Simulation summary

| Crystal | Space group | System | Functional | Remark | Calculated energy gap [eV] | observed |
|---|---|---|---|---|---|---|
| Al3P2As | P3m1 | - | GW (G0W0@PBE) | - | 2.30 | - |
| FeCoPtMn intermetallic | Pmmm | - | WC | not the ground state | 0.00 | - |
| Ga4PAs3 | Amm2 | - | B3PW91 | - | 1.91 | Ga4PAs3 (alloy, F-43m): band gap 1.72 eV (film, photoluminescence) |
| BiGaO3 (bismuth gallium oxide) | R-3c | - | DFT (PBE) | - | 2.48 | - |
| ordered SnS1.25Se0.75 | Cm | -3% biaxial strain in the (001) plane | HSE06@PBE | - | 1.08 | unstrained SnS1.25Se0.75 (alloy, P-3m1): optical gap 1.71 eV (300 K, piezoreflectance) |
| HfTaMoC3 (hafnium tantalum molybdenum carbide) | C2 | - | DFT-LDA | - | 0.00 | - |
| Mg3ZnO4 | Cmmm | - | GW (G0W0@PBE) | - | 5.63 | - |
| Pb3STe2 | I4/mmm | -0.8% biaxial strain in the (001) plane | HSE03 | - | 0.53 | - |
| KLiNb2O6 (potassium lithium niobium oxide) | R3 | - | HSE06@PBE | - | 4.51 | - |
| B20 RhSn | - | +1% uniaxial strain along [110] | rSCAN | - | 0.00 | - |
| LiAgTa2O6 (lithium silver tantalum oxide) | R3 | - | DFT (PBEsol) | - | 2.21 | - |
| ferroelectric orthorhombic ZrO2 | - | - | hybrid DFT (HSE06) | - | 5.52 | ZrO2 (P21/c): band gap 5.5 eV |
| β-CsCl | - | - | DFT (PBEsol) | - | 4.90 | CsCl (Pm-3m): band gap 8.3 eV |
| Tl3AsS3 | R3m | -2% biaxial strain in the (11-20) plane | HSE06@PBE | - | 1.35 | - |
| 2H-Si0.5Ge0.5 | - | -1.5% uniaxial strain along [1-100] | GW (G0W0@PBE) | - | 0.62 | Si0.5Ge0.5 (alloy, amorphous): optical gap 1.45 eV (film, hydrogenated a-Si,Ge:H, about 50 at.% Ge, glow discharge, Tauc plot) |
| MgTi2O4 | Fd-3m | -0.8% biaxial strain in the (001) plane | SCAN | - | 0.00 | - |
| Hf2TiC2N | P3m1 | - | r2SCAN+rVV10 | - | 0.00 | - |
| Ge3Si5 | Cmm2 | -1.6% uniaxial strain along [010] | PBE0@PBE | - | 1.36 | - |
| BiSb (bismuth antimonide) | R3m | +4.5% biaxial strain in the (11-20) plane | PBE+D3(BJ) | - | 0.00 | - |
| TiW2NbSi4 (titanium tungsten niobium silicide) | Pmm2 | +1% uniaxial strain along [010] | BLYP | doubtful: it relaxed to a cell whose proportions differ from the given one's by over 8% | 0.00 | - |
| zinc-blende GaAs | F-43m | - | GW (G0W0@PBE) | - | 1.00 | band gap 1.4 eV (zincblende) |
| Cd3MgS2Se2 | Cmm2 | - | PBEsol+D3(BJ) | - | 1.15 | - |
| TiSiC2 | P63mc | +3% biaxial strain in the (0001) plane | DFT (PBE) | - | 1.08 | - |
| HfTa2Nb2C5 (hafnium tantalum niobium carbide) | Cm | - | DFT (PBEsol) | - | 0.00 | - |